Within r2SCAN, Li2AcAlS4 [Ama2] is found to have a theoretical E_gap of 3.14 eV.

Ni3PdSi4 [P21/m, monoclinic] was studied in r2SCAN, where its mean atomic volume equals 12.7 Å^3/atom.

Within LDA, Sr15LaBi12Br4 [Im-3m, cubic] is found to have a formation energy per atom of -1.11 eV per atom.

Within Boltzmann equation in PET-MAD, on a structure that the potential relaxed and DFT didn't, Al2S3 [Cmc21, orthorhombic] (temperature: 300) is found to have a MLIP-BTE ⟨κ_lat⟩ at room temperature of 11.56 W m⁻¹ K⁻¹, a lattice thermal conductivity along the most conductive direction at room temperature from the Boltzmann transport equation with a machine-learned potential of 14.15 W m⁻¹ K⁻¹, a lattice contribution to the thermal conductivity at room temperature, minimized over direction (Boltzmann equation, ML interatomic potential) of 9.31 W m⁻¹ K⁻¹, a κL anisotropy (max/min) at room temperature from the phonon BTE with an ML potential of 1.52, a mean lattice contribution to the thermal conductivity at room temperature with all elements monoisotopic (Boltzmann equation, machine-learnt potential) of 11.66 W m⁻¹ K⁻¹ and an average phonon linewidth as a percentage of frequency at room temperature from a BTE calculation with a machine learning potential (MLP) of 0.85 %.

The (40-1) surface of CoGaO3 [C2/m] (no spin) was studied in r2SCAN, where its surface formation energy equals 1.29 J/m².

orthorhombic Bi4Ti3O12 [Aea2, orthorhombic] was studied in r2SCAN+rVV10, where its theoretical E_gap equals 2.87 eV. Experiment gives Bi4Ti3O12 (Aea2) a band gap of 3.33 eV (orthorhombic layered perovskite (Aurivillius), powder, UV-vis diffuse reflectance spectroscopy).

The (10-12) surface plane of CaAs2O6 [P-31m, trigonal] was studied in r2SCAN+rVV10, where its surface formation energy equals 1.13 J/m².

AgSi2As3 [Cc] was studied in HSE06+D3, where its mean atomic volume equals 21.3 Å^3/atom.

ScIr2In [Fm-3m, cubic] was studied in r2SCAN, where its shear modulus equals 91 GPa and its tensile modulus equals 236 GPa.

MnCu2 [I4/mmm, tetragonal] was studied in r2SCAN, where its shear modulus equals 42 GPa and its tensile modulus equals 115 GPa.

GaV4N3 [P-6m2, hexagonal] was studied in LDA, where its shear modulus equals 215 GPa and its tensile modulus equals 518 GPa.

Within r2SCAN+D4, TiSb2S5 [C2/m, monoclinic] is found to have a mean atomic volume of 24.5 Å^3/atom.

Cu2In3Al [P4/mmm] was studied in r2SCAN, where its mean atomic volume equals 18.7 Å^3/atom.

Within r2SCAN, VB2 [I41/amd, tetragonal] is found to have a density of 5.18 g/cm3, an energy above the convex hull of competing phases of 15 meV atom⁻¹, a cohesive energy per atom of 6.44 eV per atom and an electronic density of states at the Fermi level N(EF) of 0.45 per eV per atom. When VB2 (P6/mmm) is measured, the density is 5.05 g/cm³ and the cohesive energy is 438.2 kcal/mol (derived from the formation enthalpy).

Within r2SCAN+rVV10, ZrSeS [P3m1, trigonal] is found to have a formation energy per atom of -1.68 eV per atom.

IrPO4 [Imma, orthorhombic] was studied in r2SCAN, where its bulk modulus equals 129 GPa.

Within r2SCAN, Li3B5O8(OH)2 [P41212] is found to have a shear modulus of 39 GPa and a tensile modulus of 101 GPa.

Within r2SCAN, Cu2Al3Se [R-3m, rhombohedral] is found to have a formation energy per atom of -0.21 eV per atom.

Within r2SCAN+U, Y3Cu3O8 [Cmc21, orthorhombic] is found to have a mean atomic volume of 13.5 Å^3/atom.

Ga4V2O11 [P21/c, monoclinic] was studied in r2SCAN, of the electrons alone, at long wavelengths, where its optical birefringence equals 0.161 and its index of refraction equals 1.949.

Within r2SCAN, Sc2In2Te3Se [R3m] is found to have a net magnetic moment μ of 0.00 μB/atom.

Within r2SCAN+rVV10, the (210) surface plane of beta-NaFeO2-type ZnGeN2 (remark: may be polar) is found to have a surface formation energy of 2.20 J/m².

Within HSE06, MgHfO3 [R3c] is found to have a theoretical min. direct gap of 6.94 eV.

Within G0W0 with spin-orbit coupling, NaNbO2 [P63/mmc, hexagonal] is found to have a theoretical E_gap of 2.32 eV.

Ta3V3C [Fd-3m, cubic] was studied in r2SCAN, where its bulk modulus equals 230 GPa.

Within HSE06+D3, ordered Si3Sb1.5As0.5 [Pm, monoclinic] is found to have a net magnetic moment μ of 0.00 μB/atom.

Within r2SCAN, PdBe5 [F-43m, cubic] (spin-orbit: if heavy) is found to have a ρ(300 K) for 8 nm × 8 nm wire (r2SCAN, SOC-corrected where applicable) of 59.6 μΩ-cm.

Within r2SCAN, Cu2MnGe [I4/mmm, tetragonal] is found to have a density of 8.03 g/cm3, an energy above the convex hull of competing phases of 77 meV atom⁻¹, a cohesive energy per atom of 3.74 eV per atom and an electronic density of states at the Fermi level N(EF) of 0.33 per eV per atom.

Cs7Lu3Ga4HfO16 [P-4, tetragonal] was studied in r2SCANh, where its formation energy per atom equals -2.49 eV per atom.

Within r2SCAN, ZrSn3O8 [Pmmm, orthorhombic] is found to have a formation energy per atom of -2.31 eV per atom.

Li2MgSe2 [R3m, rhombohedral] was studied in r2SCAN+rVV10, where its formation energy per atom equals -1.41 eV per atom.

BaBi2O6 [P-31m, trigonal] was studied in PBEsol, with HSE06's band energies, where its n-type weighted mobility μn(md*/m0)^(3/2) equals 16 cm2/V·s and its μe ∥ c in a uniaxial crystal equals 34 cm2/V·s.